With SevenNet-0 (machine-learned potential), we obtain for Ag3VS2Se2 (Cmm2) a volume of 28.5 Å³ per atom.
Calculations on beta-InSe with PET-OMat-S+D3(BJ) (machine-learned potential) yield a volume of 29.5 Å³ per atom.
Calculations on CuNiZr4 (Cmmm, No. 65) with DFT-r2SCAN yield a volume of 18.9 Å³ per atom.
With SevenNet-l3i5 (machine-learned potential), we obtain for Al4TaTi (Amm2, No. 38) a volume of 16.1 Å³ per atom.
With r2SCAN+SOC, we obtain for Ru2MoNb3 (Cmmm, No. 65) a volume of 16.0 Å³ per atom.
With DFT-r2SCAN, we obtain for SbInSe3 (R3c) a volume of 28.9 Å³ per atom.
Calculations on In4P2AsSb (P3m1, No. 156) (external pressure of 2 GPa) with GFN1-xTB (tight binding) yield a volume of 27.7 Å³ per atom.
Calculations on rhombohedral TiBaO3 (R3m, No. 160) with DFT-PBEsol yield a volume of 12.7 Å³ per atom. Measurements on it find a volume of 12.83 Å³/atom (diffraction).
With PET-OMAD-S (machine-learned potential), we obtain for HgLiKTe2 (I-4m2, No. 119) a volume of 29.9 Å³ per atom.
Calculations on CdZnMgSeTe2 (C2, No. 5) with DFT-r2SCAN yield a volume of 30.0 Å³ per atom.
Calculations on BiSr2Cl (R-3m, No. 166) with DFT-PBEsol yield a volume of 34.1 Å³ per atom.
Calculations on ZnSeF (C2, No. 5) (+0.8% biaxial strain parallel to (001)) with MACE-MPA-0+D3(BJ) (machine-learned potential) yield a volume of 20.3 Å³ per atom.
With PET-OMat-S+D3(BJ) (machine-learned potential), we obtain for zinc-blende AlP (F-43m) (+1.2% uniaxial strain along [111]) a volume of 20.4 Å³ per atom.
With PET-MAD-S 1.6 (machine-learned potential), we obtain for Zn4HgSTe4 (R3m, No. 160) (+1% uniaxial deformation along [1-100]) a volume of 28.1 Å³ per atom.
Calculations on GaZnHfMg (Pmmm, No. 47) (+2.25% biaxial strain parallel to (010)) with AM05 yield a volume of 17.6 Å³ per atom.
Calculations on CuScMg (P-62m, No. 189) with DFT-r2SCAN yield a volume of 18.6 Å³ per atom.
With DFT-HSE06, we obtain for YCuIn3 (Fmm2) a volume of 22.8 Å³ per atom.
Calculations on InSbSe4 (C2/m) with DFT-PBEsol yield a volume of 24.3 Å³ per atom.
With vdW-DF3-opt2, we obtain for Sc2Cu2S3Te (C2, No. 5) a volume of 19.4 Å³ per atom.
With DFT-r2SCAN, we obtain for MnTa (Pm-3m, No. 221) a volume of 14.2 Å³ per atom.
With DFT-HSE06, we obtain for MgB2C2 (Pnnm) a volume of 9.2 Å³ per atom.
With vdW-DF3-opt1, we obtain for Cu2AlIr (P4mm, No. 99) a volume of 12.6 Å³ per atom.
Calculations on CuZnHgBS4 (I-4) with MACE-MPA-0 (machine-learned potential) yield a volume of 18.4 Å³ per atom.
With DFT-HSE06, we obtain for RhLaP (I41md, No. 109) a volume of 20.3 Å³ per atom.